PBEsol run on Bi2O2Se in I4/mmm, +0.5% uniaxial strain along [001] finished: mean transverse normal strain = -0.086 %
optB88-vdW run on Pb2CdSeTe2 in Imm2 finished: density of states N(E) averaged over approximately EF ± 0.2 eV = 0.097 states/eV per atom
SevenNet-0 (machine-learned potential) run on Mg2BeBN3 in P63/mmc finished: average volume per atom = 11 Å³/atom
SevenNet-0 (machine-learned potential) run on ordered Ca2AsBr0.5I0.5 in R-3m finished: Hill-averaged shear modulus GH = 12.95 GPa, Hill-averaged Young's modulus = 34.22 GPa, second-order elastic constant C11 = 62.20 GPa, second-order elastic constant C12 = 28.78 GPa, second-order elastic constant C13 = 19.05 GPa, second-order elastic constant C33 = 39.84 GPa
LDA run on VMn2Ga in I4/mmm (remark: doubtful) finished: magnetization M = 0.5 μB/atom; vs lab value: VMn2Ga (Fm-3m): saturation moment per atom 0.45 μB (polycrystal, 5 K, SQUID VSM magnetisation)
r2SCAN run on SrAu2Zn in R-3m, on the lattice of SrRh2Zn finished: mean nearest-neighbour distance = 2.776 Å, average of the 7 shortest interatomic distances from the Au site = 2.815 Å
mTASK run on B4N2AsP in Pm, at 1.5 GPa finished: density of states N(E) averaged over approximately EF ± 0.2 eV = 0.011 states/eV per atom
HSEsol run on Zr5NbN6 in P-6m2 finished: density of states N(E) averaged over approximately EF ± 0.4 eV = 0.238 states/eV per atom
r2SCAN+SOC run on MoRh6Ga in P4/mmm finished: average volume per atom = 14 Å³/atom
r2SCAN run on ordered HgS0.5Te0.5 in P-4m2, +2% biaxial strain in the (001) plane finished: strain perpendicular to the (001) plane = -3.008 %
rev-vdW-DF2 run on K4GaBr5 in I4 finished: calculated band-gap energy = 3.5 eV
RPA@r2SCAN run on B2CS in I-42d finished: formation energy from the elements = -0.3 eV per atom
PBEsol run on In3Al4P4As3 in R3m, on the lattice of In3Al4P4Sb3 (remark: without LO-TO splitting) finished: highest phonon wavenumber at q = 0 (without LO–TO splitting) = 400 cm-1
r2SCAN run on CuIn in P63/mmc, -3% uniaxial strain along [1-100] finished: lowest optical-branch frequency at the BZ center (negative for an imaginary mode) = 106.8 cm-1
SCAN run on ordered Sn0.25Ge0.5Si0.25O2 in Cmmm finished: calculated band-gap energy = 2.5 eV
GLLB-SC run on MgZn2O3 in Imm2 finished: calculated minimum direct band gap = 3.520 eV; vs lab value: MgZn2O3 (alloy, P63mc): band gap 3.99 eV (film, optical transmission)